Calculated properties

DFT (PBEsol) run on LuBiAl2O6 (P4/mmm) finished: formation energy = -2.68 eV per atom
PBE0 run on In2Ga2Sb3P (R3m), ε_[11-20] = +1.5%, uniaxial (remark: doubtful: it includes the strain energy of another functional's geometry) finished: energy relative to the unstrained cell = 3.132 meV/atom
DFT (PBE) run on Li3PS2Se2 (P-42m), Cmm2 ordering, 57% unlike pairs (remark: doubtful: the cells may differ in a second way, such as a distortion that only some of them made, so their differences needn't come from the stated change) finished: energy relative to the Fmm2 order = -19.88 meV/atom
DFT (PBEsol) run on ScBAl2N4 (P-42m) finished: formation energy = -1.17 eV per atom
GW (G₀W₀@PBE) run on InVC2 (P63mc) finished: computed smallest direct gap = 1.106 eV
rVV10 run on Sn2V2Te5 (P-3m1) finished: net magnetic moment = 0.46 μB per atom
DFT (PBEsol) run on ZnMn4O8 (R-3m) finished: density of states within about 0.4 eV of the Fermi level = 0.424 states/eV per atom, spin polarisation near the Fermi level = -75.74 %, largest spin moment on one atom = 2.449 μB
MACE-MPA-0 (machine-learned potential) run on Ag (metallic silver) (R-3m), P = 4 GPa finished: volume = 17.3 Å³ per atom [lab value: Ag (Fm-3m) at ambient pressure: volume 17.06 Å³/atom (diffraction)]
GFN1-xTB (tight binding) run on Mo4S6TeSe, freestanding sheet, under an in-plane biaxial strain of -1.5% finished: energy relative to the unstrained cell = 4.325 meV/atom, mean in-plane stress, positive in tension = -1.515 N/m
MACE-MPA-0 (machine-learned potential) run on defect chalcopyrite CdAl2Te4 (I-4), ε_[100] = -2%, uniaxial finished: volume = 33.9 Å³ per atom
DFT (PBE) run on PtNiGe2 (Pmc21), -1.6% biaxial strain in the (001) plane finished: volume = 15.1 Å³ per atom
PET-OMat-S+D3(BJ) (machine-learned potential) run on Hg3SO6 (P3121), +2.4% biaxial strain in the (0001) plane, other dimensions held finished: energy relative to the unstrained cell = 10.59 meV/atom, mean in-plane stress, positive in tension = 4.431 GPa